DFT results

1. alpha-cristobalite SiO2, +2% (100) biaxial strain: PBEsol (remark: without LO-TO splitting) maximum zone-center phonon frequency (no LO-TO splitting) 1203 1/cm; vs expt.: unstrained SiO2 (P41212): highest zone-centre phonon = 1196 cm⁻¹ (powder, infrared spectroscopy)
2. ScSbSeTe2, sheet, biaxial in-plane strain ε = +4%: r2SCAN (remark: without LO-TO splitting) maximum zone-center phonon frequency (no LO-TO splitting) 227 1/cm
3. tetragonal MoCSi (I4mm), -0.8% (001) biaxial strain: PET-OMat-S (machine-learned potential) (remark: without LO-TO splitting) maximum zone-center phonon frequency (no LO-TO splitting) 444 1/cm
4. trigonal ordered Ga0.5Al0.5As0.5Sb0.5 (P3m1): rVV10 (remark: without LO-TO splitting) maximum zone-center phonon frequency (no LO-TO splitting) 336 1/cm
5. hexagonal Rb5NaSe3 (P-62m): PBEsol (remark: without LO-TO splitting) maximum zone-center phonon frequency (no LO-TO splitting) 235 1/cm
6. cubic perovskite SrTiO3: PBEsol (remark: without LO-TO splitting) maximum zone-center phonon frequency (no LO-TO splitting) 535 1/cm; vs expt.: highest zone-centre phonon = 546.1 cm⁻¹ (cubic perovskite, single crystal, 300 K, FTIR reflectivity)
7. orthorhombic LiScSTe (Pmm2), -3% (001) biaxial strain: PET-OMat-S (machine-learned potential) (remark: without LO-TO splitting) maximum zone-center phonon frequency (no LO-TO splitting) 425 1/cm
8. trigonal NbZr2CN2 (P3m1): PET-OMat-S (machine-learned potential) (remark: without LO-TO splitting) maximum zone-center phonon frequency (no LO-TO splitting) 594 1/cm
9. ZnZrO3 (R3c): SevenNet-l3i5 (machine-learned potential) (remark: without LO-TO splitting) maximum zone-center phonon frequency (no LO-TO splitting) 707 1/cm
10. trigonal WGe2SiO8 (P3m1): PBEsol (remark: without LO-TO splitting) maximum zone-center phonon frequency (no LO-TO splitting) 1048 1/cm
11. orthorhombic SrBiO2I (Cmcm), under uniaxial strain of -1.5% in the [100] direction: PBEsol (remark: without LO-TO splitting) maximum zone-center phonon frequency (no LO-TO splitting) 524 1/cm
12. trigonal Sn3SSe2 (P-3m1), constrained to the Pb3SSe2 lattice: PBE (remark: without LO-TO splitting) maximum zone-center phonon frequency (no LO-TO splitting) 174 1/cm